We ran HSE06 on NaSrInF6 [P312] (at 7.5 GPa) and found that its calculated direct gap Eg,dir is 8.126 eV.
When ordered Sc₀.₆₂₅Al₀.₃₇₅N [Pmmm] is calculated with GW (G0W0 from HSE06), the calculated direct gap Eg,dir is 1.680 eV.
We ran GW (G0W0 from r2SCAN) on 3R-indium(II) selenide (applied [11̄00]–[112̄0] shear of +3.38%) and found that its calculated direct gap Eg,dir is 1.421 eV. In experiments on unstrained InSe (rhombohedral, R3m), the smallest direct gap is 1.35 eV.
We ran DD-RSH-CAM+SOC on Cs₂WO₂S₂ [C2/c] (under biaxial strain of -2.25% in the (001) plane, other dimensions fixed) and found that its calculated direct gap Eg,dir is 5.168 eV.
We ran r2SCAN+SOC on AgPS₃ [Immm] and found that its calculated direct gap Eg,dir is 1.529 eV.
We ran LDA on aluminium nitride (AlN) [Fm3̄m] (P = 15 GPa) and found that its calculated direct gap Eg,dir is 6.591 eV. Experimentally, AlN (F-43m) has a smallest direct gap of 5.93 eV (film, spectroscopic ellipsometry).
When chalcopyrite copper gallium selenide (P = 4 GPa) is calculated with r2SCAN, the calculated direct gap Eg,dir is 0.805 eV. As measured, CuGaSe2 (chalcopyrite, I-42d) at ambient pressure has a band gap of 1.65 eV (direct).
When orthorhombic silicon(IV) sulfide [Ibam] is calculated with HSE06+D3, the calculated direct gap Eg,dir is 4.504 eV.